Simulation summary

1. Sr₃TiCr₂O₉ [P3m1], neutral Sr-site vacancy (site 1 of 2), cell size N_atoms = 45: HISS net spin moment of the cell 2 μB, largest spin moment on one atom 1.712 μB
2. ZrTi2Mn [P4/mmm], (110) surface, 8.5 Å film: PBEsol density of states within about 0.2 eV of the Fermi level 1.248 states/eV per atom
3. Ca₂ZnN₂ [I4/mmm]: PET-OMAD-S (machine-learned potential) volume 15.6 Å³/atom [expt.: volume = 16.26 Å³/atom (diffraction)]
4. Al₇P₄SbAs₂ [P1]: PET-MAD-S 1.6 (machine-learned potential) longitudinal speed of sound in a polycrystal 6.365 km/s, transverse speed of sound in a polycrystal 3.671 km/s, elastic Debye temperature 430.9 K
5. MgLa₂Ni₃Sb₄ [P4̄m2]: r2SCAN lattice constant a 4.523 Å, lattice constant c 10.56 Å
6. NbVN₂ [Imm2]: PBEsol formation energy -1.34 eV/atom
7. Ru₃Pt [P6₃/mmc], Cu on the Ru site, 1-in-18 replacement: r2SCAN substitution energy 0.27 eV
8. CaMg5Sc4 [P4/mmm], neutral Ca-on-Mg antisite (site 3 of 3), 40-atom cell: LDA density of states within about 0.4 eV of the Fermi level 1.128 states/eV per atom
9. Sc₅C [R3̄m]: r2SCAN density of states within about 0.4 eV of the Fermi level 1.224 states/eV per atom
10. ZrTeS4 [C2/m], sheet, 1 layer: r2SCAN+D3(BJ) electron affinity 4.75 eV
11. (100) SnGe₄Si surface [I4̄m2], H-passivated thin film, t = 8.2 Å: MS1 calculated band gap 1.11 eV
12. Sr2CoMoO6 [I4/m]: WC (remark: not the ground state) density of states within about 0.4 eV of the Fermi level 0.328 states/eV per atom, spin polarisation near the Fermi level -79.31 %, largest spin moment on one atom 2.599 μB
13. Ta₂Mo₂SSe₇ [Pm]: mBEEF density of states within about 0.4 eV of the Fermi level 0.493 states/eV per atom
14. PtGe₂, thin (110)-oriented layer, t ≈ 11 Å, outermost Pt atoms replaced with Ni: PBEsol calculated band gap 0.00 eV
15. (100) YPt₃P surface [I4mm], film thickness 7.9 Å: MS1 (remark: doubtful: it includes the strain energy of another functional's geometry) surface energy 1.63 J/m2
16. Co₃Cu₂NiAl₆ [Pm]: MACE-MPA-0 (machine-learned potential) bulk modulus 164 GPa
17. (101̄0) WRh₅ surface [P6̄2m], film thickness 12.2 Å: HSE06 calculated band gap 0.00 eV
18. (010) MgCdSSe surface [Pm], film thickness 10.4 Å: LDA calculated band gap 1.91 eV
19. Pd₃Tl₂S₂ [R3̄m], neutral S-site vacancy, cell size N_atoms = 28: HSE12s density of states within about 0.4 eV of the Fermi level 0.402 states/eV per atom
20. Ru₃OsP₂O₁₀ [C2/m]: N12 (remark: doubtful: it includes the strain energy of another functional's geometry) formation energy -1.18 eV/atom
21. TlHSnF₆ [P1], neutral Tl-site vacancy, cell size N_atoms = 36: DD-RSH-CAM (remark: doubtful) calculated widest gap near the Fermi level 4.101 eV
22. Zr₃CoNi₂Al₃ [P6̄2m]: HISS volume 15.5 Å³/atom
23. Na₂Li₂RuO₄ [C2/m], Pb on the Li site, 1-in-6 replacement: HSE06 (remark: not the ground state) calculated gap between filled and empty levels 0.606 eV, net spin moment of the cell 5 μB, largest spin moment on one atom 1.315 μB
24. Co2NiB [C2], Pd substituting for Ni, 1 in 8: HISS (remark: doubtful: the run may have ended in a false, metastable or unconverged electronic or spin state) density of states within about 0.4 eV of the Fermi level 0.171 states/eV per atom, spin polarisation near the Fermi level 13.11 %, net spin moment of the cell 31.49 μB, largest spin moment on one atom 2.205 μB
25. Ta₈Cr [I4/mmm]: TM density of states within about 0.4 eV of the Fermi level 1.254 states/eV per atom
26. Rb2TeCl2Br4 [I4/m]: SCAN+rVV10 hole mass (harmonic mean over directions) 1.398 m_e
27. Ce₄B₃C₅ [Pmm2]: SCAN density of states within about 0.4 eV of the Fermi level 0.655 states/eV per atom
28. cinnabar-phase CdTe, Rh on the Cd site, 1-in-12 replacement: r2SCAN (remark: doubtful: the moment doesn't fit the electron count, so bands are partly filled on this k-mesh) net spin moment of the cell 0.556 μB, largest spin moment on one atom 0.349 μB
29. HgAlSCl [P3m1], (11-20) surface, 9.1 Å film: HISS+SOC electron affinity 3.21 eV
30. Rb₂RhCo₂S₄ [Fmmm]: HISS calculated band gap 2.30 eV
31. CaCu₂Sb₂O₄Se₂ [C2/m], Bi on the Sb site, 1-in-8 replacement: optB88-vdW density of states within about 0.4 eV of the Fermi level 0.382 states/eV per atom
32. RaTe, thin (110)-oriented layer, t ≈ 13 Å, outermost Ra atoms replaced with Sr: PBEsol ionization potential 4.22 eV